Calculated properties

* Na4IrO4 in I4/m, (001) surface, 7.0 Å film: PBE (remark: doubtful: it includes the strain energy of another functional's geometry) surface energy per unit area 0.45 J m⁻²
* As2S3, sheet: PET-OMat-S+D3(BJ) (machine-learned potential) (remark: doubtful: it relaxed to a cell whose proportions differ from the given one's by over 8%) heat of formation -0.11 eV per atom
* rhombohedral ZnGeN₂ (zinc germanium nitride) in No. 160: PBE volume per atom 12.0 Å³ per atom; vs measured: ZnGeN2 (Pna21): volume 11.40 Å³/atom (diffraction)
* Ba2SrSi6 in C2/m, (010) surface, 8.0 Å film: PBEsol average nearest-neighbor distance ⟨dNN⟩ 2.697 Å, extent of the slab's atomic coordinates along the surface normal 6.734 Å, minimum distance between any two atoms 2.347 Å
* monoclinic Cu₂GeSe₃ (copper germanium selenide) in No. 9, (010) facet, slab thickness = 17.9 Å: PBE (remark: doubtful: the gap is so narrow that the bands may be crossed or inverted) theoretical band gap 0.07 eV; vs measured: bulk Cu2GeSe3 (Cc): band gap 0.81 eV (300 K, optical absorption edge)
* monoclinic ordered Sc₀.₂₅Al₀.₇₅N(010) slab in No. 8, slab thickness = 8.1 Å: LDA (remark: doubtful: it includes the strain energy of another functional's geometry) surface energy per unit area 1.97 J m⁻²
* tetragonal TaTiVC₃(110) slab in No. 107, slab thickness = 8.6 Å: PBEsol mean density of states in a window of roughly ±0.2 eV centred on EF 0.352 states/eV per atom
* tetragonal Rh₂LaB₂C(100) slab in No. 139, slab thickness = 7.7 Å: PBEsol average nearest-neighbor distance ⟨dNN⟩ 1.899 Å, extent of the slab's atomic coordinates along the surface normal 5.864 Å, minimum distance between any two atoms 1.463 Å
* monoclinic PbSi₂Ge₃ in No. 8: PBEsol mean density of states in a window of roughly ±0.4 eV centred on EF 0.120 states/eV per atom
* monoclinic Ga₉NbTaZr in No. 8: PBEsol mean density of states in a window of roughly ±0.4 eV centred on EF 0.219 states/eV per atom, mixing enthalpy with respect to C2/m ZrTa₂Ga₉ and C2/m ZrNb₂Ga₉ -0.452 meV/atom
* In₅AlTeSe₃S₂, free-standing 2D crystal: PBEsol (remark: doubtful) E_vac − E_CBM 4.31 eV
* orthorhombic TiSi (titanium monosilicide) in No. 65, (010) facet, slab thickness = 12.4 Å: PBE mean density of states in a window of roughly ±0.2 eV centred on EF 0.673 states/eV per atom
* zincblende Si₀.₅Ge₀.₅: LDA polycrystalline longitudinal elastic wave velocity vl 6.368 km s⁻¹, S-wave velocity of the polycrystalline material 3.801 km s⁻¹, Debye temperature from elastic constants 453.2 K
* hexagonal HfSi (hafnium monosilicide) in No. 194: MACE-MPA-0 (machine-learned potential) (remark: doubtful: it relaxed to a cell whose proportions differ from the given one's by over 8%) volume per atom 19.4 Å³ per atom; vs measured: HfSi (Pnma): volume 16.97 Å³/atom (diffraction)
* orthorhombic Ta₂O₅ (tantalum pentoxide) in No. 65, (010) facet, slab thickness = 6.5 Å: vdW-DF ionization potential 5.56 eV
* 4H-silicon carbide(10-10) slab, 8.0 Å slab, dangling bonds saturated with H: PBE E_vac − E_CBM 2.28 eV